Calculated properties

r2SCAN run on strontium oxide (SrO) in P6₃/mmc finished: average volume per atom = 17 Å^3/atom; vs observed: SrO (Fm-3m): volume 17.18 Å³/atom (diffraction)
r2SCAN run on SmNi₂Sb₂ in P4/nmm finished: ΔEf = -0.7 eV/atom
r²SCAN+rVV10 run on Si2N2ICl in P21 finished: net spin moment = 0.0 μB per atom
PBEsol+DMFT at 600 K run on manganese(III) oxide (Mn₂O₃) in R3̄, double counting: following, kelvin: 600 finished: DMFT magnetic-ion character of the band-edge states (lesser of the two edge values, 0 if there is no gap or a broad band defines it) = 46 %